Experiment gives InN (P63mc) a volume of 15.39 Å³/atom (diffraction). At the DFT (LDA) level, indium(III) nitride (InN) in P6₃/mmc shows a volume per atom of 13 Å^3/atom. At the PET-MAD-S 1.6 (machine-learned potential) level, Nb1 Si2 Y1 in Pmn2₁ shows a volume per atom of 18 Å^3/atom. As measured, NiAs (P63/mmc) at ambient pressure has a volume of 14.07 Å³/atom (diffraction). According to DFT-PBE, nickeline (NiAs) in P63/mmc (at 2.5 GPa) has a volume per atom of 14 Å^3/atom. At the GFN1-xTB (tight binding) level, C4 Ge1 Si9 in Cm ((100) in-plane biaxial strain of +0.5%) shows a volume per atom of 16 Å^3/atom. At the PET-MAD-S 1.6 (machine-learned potential) level, Cd3 Mg1 Se4 in Amm2 shows a volume per atom of 28 Å^3/atom. As measured, CoF2 (P42/mnm) has a volume of 11.69 Å³/atom (diffraction). At the PET-OMat-S (machine-learned potential) level, CoF2 in P42/mnm shows a volume per atom of 12 Å^3/atom. At the MACE-MPA-0+D3(BJ) (machine-learned potential) level, O6 Sn1 Sr2 Zr1 in Amm2 shows a volume per atom of 14 Å^3/atom. According to DFT-PBEsol, Ge1 Mn2 Ni4 Zn1 in C2/m (under uniaxial strain of -1.2% in the [001] direction) has a volume per atom of 12 Å^3/atom. At the MACE-MPA-0 (machine-learned potential) level, LaIn3 in Pm-3m shows a volume per atom of 28 Å^3/atom. According to r²SCAN+rVV10, Al1 Th1 in Cmcm has a volume per atom of 27 Å^3/atom. According to r²SCAN+D3(BJ), Mo3 Re1 S5 Se3 in P3m1 (under uniaxial strain of -1.2% in the [112̄0] direction) has a volume per atom of 19 Å^3/atom. At the DFT (r2SCAN) level, Al1 In3 P4 in Cm (under uniaxial strain of -1.6% in the [001] direction) shows a volume per atom of 24 Å^3/atom. In experiments on Ga (Cmce) at ambient pressure, the volume is 19.47 Å³/atom (diffraction). At the DFT (LDA) level, Ga in Cmce (at 8 GPa) shows a volume per atom of 17 Å^3/atom. According to PBE+D3, SnSSe in P63mc (-1.5% biaxial strain in the (0001) plane) has a volume per atom of 25 Å^3/atom. Experiment gives unstrained NiSi2 (Fm-3m) a volume of 13.17 Å³/atom (diffraction). At the GFN1-xTB (tight binding) level, nickel disilicide (NiSi₂) in Fm3̄m ((111) in-plane biaxial strain of +3%) shows a volume per atom of 15 Å^3/atom. According to DFT-PBEsol, Ru2CoCu in Pmmm (+3% biaxial strain in the (001) plane) (remark: doubtful) has a volume per atom of 12 Å^3/atom. According to DFT-PBEsol, K2AgBiI6 in Fm-3m has a volume per atom of 42 Å^3/atom. At the Stillinger-Weber (force field) level, Cd1 Hg1 S1 Te1 in R3m (at a pressure of 1 GPa) shows a volume per atom of 29 Å^3/atom. At the DFT-PBE level, Ag3 Cu3 Sn2 in Pm ((001) in-plane biaxial strain of +1%) shows a volume per atom of 17 Å^3/atom. At the rev-vdW-DF2 level, C1 Pb1 Pt1 Sn1 in P3m1 shows a volume per atom of 21 Å^3/atom. According to PBE+U, Cs4K2Mn2O5 in C2/m has a volume per atom of 25 Å^3/atom. When Fe2AlB2 (Cmmm) is measured, the volume is 9.28 Å³/atom (diffraction). At the DFT-PBE level, Fe₂AlB₂ MAB phase shows a volume per atom of 9 Å^3/atom. At the PET-OMat-S (machine-learned potential) level, Fe5Co4Pd in P4/mmm (-0.5% biaxial strain in the (001) plane) shows a volume per atom of 12 Å^3/atom. At the DFT-PBE level, Pb1 Ru4 Si1 in P6̄m2 shows a volume per atom of 15 Å^3/atom. In the lab, unstrained LaAs (Fm-3m) shows a volume of 28.72 Å³/atom (diffraction). At the SevenNet-l3i5 (machine-learned potential) level, NaCl-type lanthanum arsenide ((001) in-plane biaxial strain of +4.5%) shows a volume per atom of 32 Å^3/atom. According to DFT-PBEsol, Cd1 Mg2 O6 W1 in Imm2 has a volume per atom of 15 Å^3/atom. At the DFT-PBEsol level, pyrochlore Lu₂Zr₂O₇ shows a volume per atom of 13 Å^3/atom. At the DFT-PBEsol level, As1 Ga3 P2 in P3m1 shows a volume per atom of 21 Å^3/atom. As measured, NiMnSb (F-43m) has a volume of 17.16 Å³/atom (diffraction). At the SevenNet-0 (machine-learned potential) level, half-Heusler NiMnSb shows a volume per atom of 17 Å^3/atom. Experimentally, unstrained BN (P63/mmc) has a volume of 9.04 Å³/atom (diffraction). At the DFT (LDA) level, hexagonal boron nitride (under uniaxial strain of +1% in the [112̄0] direction) shows a volume per atom of 9 Å^3/atom. According to DFT-PBEsol, Ga2SbF in R-3m has a volume per atom of 18 Å^3/atom. According to DFT-PBEsol, Si3C2Ge in P3m1 (at 5 GPa) has a volume per atom of 13 Å^3/atom.